With MACE-MPA-0 (machine-learned potential), we obtain for CoGePt5Si2 (space group Pm) (biaxially strained by +2% in the (001) plane) an energy relative to the unstrained structure of 7.435 meV/atom and an average in-plane normal stress (+ tensile, − compressive) of 3.942 GPa.
Calculations on CdMgS4Zn2 (space group Amm2) (biaxially strained by +1.2% in the (010) plane) with WC yield an electron effective mass of 0.16 m_e.
With DFT (r2SCAN), we obtain for O2Si (space group I4/mmm) (biaxially strained by +1% in the (001) plane) (remark: doubtful) a directionally averaged hole effective mass (harmonic mean) of 1.610 m_e.
Calculations on Sr2CaWO6 (space group Fm-3m) with PET-OMat-S (machine-learned potential) yield a mean atomic volume of 14.7 Å3/atom. In experiments on Sr2CaWO6 (P21/c), the volume is 13.84 Å³/atom (293 K, diffraction).
With PET-OMat-S (machine-learned potential), we obtain for CuGe2 (space group I4/mmm) a mean atomic volume of 16.9 Å3/atom.
Calculations on BaO6SrTi2 (space group P4/mmm) with LAK yield a mean atomic volume of 12.7 Å3/atom.
Calculations on AuHoSn (space group F-43m) with WC yield a total magnetic moment per atom of 1.25 μB per atom.
Calculations on Cd3HgS2Se2 (space group Pmm2) with HSE06@PBE yield a calculated E_g of 1.08 eV.
With PBE+D3(BJ), we obtain for S3Sb4Se3 (space group Pm) (-0.5% [010] uniaxial strain) a directionally averaged hole effective mass (harmonic mean) of 0.554 m_e, an energy relative to the unstrained structure of 0.146 meV/atom and a σ_uniaxial (tensile > 0) of -0.362 GPa.
Calculations on Ga2Al3N2As3 (space group Cm) with DFT (PBE) yield a density ρ of 4.478 g cm⁻³, a mean nearest-neighbour (NN) spacing of 2.121 Å, a cell parameter a of 19.27 Å, a lattice constant b of 3.652 Å, a c-axis length of 5.172 Å and a cell angle beta (conventional cell) of 105.4 degrees.
Calculations on GeNi2Ti (space group Pmmn) with DFT-LDA yield a density of states within about 0.2 eV of the Fermi energy of 0.524 states/eV per atom.
With rev-vdW-DF2, we obtain for NaAl2As2 (space group R-3m) (remark: without LO-TO splitting) a maximum zone-center phonon frequency (no LO-TO splitting) of 324 cm⁻¹.
Calculations on double perovskite Ba2MgO6Te with DFT (PBE) yield a lowest optical-branch frequency at the BZ center (negative for an imaginary mode) of 116.9 cm⁻¹.
With r2SCAN+D3(BJ), we obtain for ClLaLiP (space group R3m) (remark: doubtful: it includes the strain energy of another functional's geometry) a formation energy of -1.75 eV atom⁻¹.
Calculations on cinnabar (HgS) (space group P3_221) (biaxially strained by -0.75% in the (10-10) plane) with GW (G₀W₀@PBE) yield a calculated E_g^dir of 1.972 eV. When unstrained HgS (red HgS, P3121) is measured, the band gap is 2.1 eV.
With DFT (r2SCAN), we obtain for Cd2MnSeTe2 (space group Imm2) (-1% biaxial strain in the (001) plane) a highest spin magnetic moment among all atomic sites of 4.294 μB.